Simulation summary

| Formula | Symmetry | System | Theory | Remark | Calculated electronic band gap [eV] | observed |
|---|---|---|---|---|---|---|
| lanthanum hafnium oxide | C2/m | - | HSE06 hybrid DFT | - | 5.63 | La2Hf2O7 (pyrochlore, Fd-3m): optical gap = 5.55 eV (film, indirect, annealed at 950 C, transmittance Tauc plot) |
| Lu2SSe2 | Immm | - | CAM-B3LYP | - | 4.61 | - |
| W2CrMn | Fm-3m | - | WC | - | 0.00 | - |
| O2BrF | Cc | at 3 GPa | GLLB-SC | - | 4.44 | - |
| Ba2ZrGeO6 | P4/mmm | - | MS1 | - | 2.99 | - |
| trinickel tetraselenide | Fd-3m | - | WC | - | 0.00 | Ni3Se4 (C2/m): band gap = 0 eV (metallic, no gap) |
| Cu2CdSnS2Se2 | Pc | - | r2SCAN meta-GGA | doubtful: the gap is so narrow that the bands may be crossed or inverted | 0.13 | - |
| KP3O8 | C2/m | - | DD-r2SCANH | - | 9.43 | - |
| PbNiC2O6 | R-3m | at 5 GPa | HSE06 hybrid DFT | doubtful: the k-points may have missed a band edge, or a crossing of bands | 4.49 | - |
| monoclinic digallium triselenide | - | -1% uniaxial strain along [001] | HSEsol | - | 2.00 | unstrained Ga2Se3 (Cc): band gap = 2.28 eV (optical absorption edge) |
| C6H4BrNO3 | P21/c | - | PBE0 | - | 3.16 | - |
| Ba3Sc2Cu2O5S2 | I4/mmm | -1% biaxial strain in the (110) plane | r2SCAN meta-GGA | - | 1.99 | unstrained Ba3Sc2Cu2O5S2 (I4/mmm): band gap = 3.24 eV (powder, diffuse reflectance) |